Simulation summary

| Formula | Space group | System | Theory | Result | experimental value |
|---|---|---|---|---|---|
| Mo1 Re1 S4 | - | 2D form, +1.5% biaxial strain in its plane | DFT-LDA | average nearest-neighbor distance 2.368 Å; thickness between the outermost atoms 3.231 Å; shortest bond length from Re to its first coordination sphere 2.352 Å; maximum distance from Re to its first-shell neighbors 2.386 Å | - |
| hexagonal Fe2 S1 Se1 | P-6m2 | at 4 GPa | PBE+D2 | theoretical E<sub>g</sub> 0.00 eV | - |
| cubic Cu1 Mo1 Ni1 Ru1 | F-43m | - | PET-OMat-S (machine-learned potential) | elastic tensor component C<sub>11</sub> 178.4 GPa; elastic tensor component C<sub>12</sub> 244.5 GPa; elastic tensor component C<sub>44</sub> 95.01 GPa | - |
| rutile-type ZrO2 | P42/mnm | - | GGA-PBE | volume per atom 13.1 Å³ per atom | ZrO2 (P21/c): volume = 11.70 Å³/atom (diffraction) |
| TiO2 | P3221 | +1.5% biaxial strain in the (0001) plane | GGA-PBEsol | total energy per atom referenced to zero strain 1.695 meV per atom; mean biaxial stress (tension positive) 1.029 GPa | - |
| ice XI (water) | - | - | r2SCAN+D3(BJ) | volume per atom 9.5 Å³ per atom | volume = 10.72 Å³/atom (diffraction) |
| rock salt zirconium mononitride | - | +1.5% uniaxial strain along [001] | r2SCAN meta-GGA | lowest zone-centre optic mode frequency (negative when imaginary) 450.0 cm⁻¹ | - |
| hcp cobalt | P6<sub>3</sub>/mmc | - | WC | volume per atom 10.4 Å³ per atom | volume = 11.07 Å³/atom (diffraction) |